First-principles data

Task: estimate the PBE result for C1 Zr1 (space group No. 194) (at 5 GPa).
Answer: calculated bandgap energy 0.00 eV

Task: estimate the BKS (force field) result for O2 Si1 (space group No. 15) (-0.8% [001] uniaxial strain) (remark: doubtful: it relaxed to a cell whose proportions differ from the given one's by over 8%).
Answer: cell volume per atom 13.1 A^3/atom
In experiments on unstrained O2 Si1 (C2/c), the volume is 17.22 Å³/atom (diffraction).

Task: estimate the SevenNet-0 (machine-learned potential) result for ordered Si0.75Ge0.25O2 (space group No. 8).
Answer: cell volume per atom 9.3 A^3/atom

Task: estimate the PBEsol result for MgTe (space group Fm-3m).
Answer: cell volume per atom 25.8 A^3/atom
In experiments on MgTe (P63mc), the volume is 33.00 Å³/atom (diffraction).

Task: estimate the SCAN result for C2 Si1 Zr1 (space group No. 186).
Answer: ΔH_f -0.08 eV/atom

Task: estimate the PW91 result for Nb1 O10 Ta1 V2 (space group No. 6) (strained +1.12% in shear between [010] and [100]).
Answer: harmonic average of the effective mass of holes over crystal directions 2.488 m₀, energy relative to the unstrained structure 0.214 meV/atom and shearing stress (τ) 0.462 GPa

Q: What does PET-OMat-S (machine-learned potential) give for B4 Ca1 Cd1 H16 (space group No. 35)?
A: The cell volume per atom is 10.6 A^3/atom.

Task: estimate the rigid-ion Morse (force field) result for CaZnO2 (space group P-4m2) (remark: without LO-TO splitting).
Answer: maximum zone-center phonon frequency (no LO-TO splitting) 585 cm^-1

Q: What does LAK give for Li5 S5 Ta1 (space group No. 12)?
A: The calculated direct gap E_g,dir is 1.483 eV.

Q: What does PBE give for tetragonal SrRuO3 (space group No. 140) (ε_biax = +1.2% in the (001) plane)?
A: The cell volume per atom is 12.6 A^3/atom.
Measurements on unstrained SrRuO3 (Pnma) find a volume of 12.08 Å³/atom (diffraction).

Q: What does PBEsol give for ordered In0.6Al0.4P (space group No. 160) (+1.6% [0001] uniaxial strain)?
A: The cell length a is 4.025 Å, the lattice parameter c is 50.35 Å, the ρ is 3.902 g/cm^3, the mean nearest-neighbor separation is 2.453 Å, the minimum first-shell distance around Al is 2.374 Å and the first-shell Al bond distance (max.) is 2.439 Å.

Task: estimate the PBEsol result for Na (space group I4/mmm).
Answer: electronic density of states near the Fermi level (within about 0.2 eV) 0.459 states/eV per atom, ⟨v_F⟩ 10.64 10⁵ m/s, G_VRH 2.81 GPa, aggregate Young's modulus Y (VRH) 7.54 GPa, elastic constant C11 8.80 GPa and elastic constant C12 7.50 GPa
In the lab, Na (Im-3m) shows a shear modulus of 2.53 GPa. In the lab, Na (bcc, Im-3m) shows a Young's modulus of 6.8 GPa.